Calculated properties

At the r²SCAN level, In4PAsSb2 (space group P3m1) shows a formation energy of -0.26 eV per atom. At the r²SCAN level, Cd4BeS4Se (space group R3m) shows a lowest optical phonon frequency at Γ (imaginary shown as negative) of 25.06 cm⁻¹. According to GGA-PBEsol, strontium pyrovanadate (space group C2/m) has a Debye temperature derived from elastic moduli of 337.2 K. At the GGA-PBEsol level, scheelite-type lead tungstate (space group I41/a) (remark: without LO-TO splitting) shows an ω_max(Γ) of 899 cm⁻¹. Measurements on it find a highest zone-centre phonon of 906 cm⁻¹ (scheelite, 300 K, Raman scattering).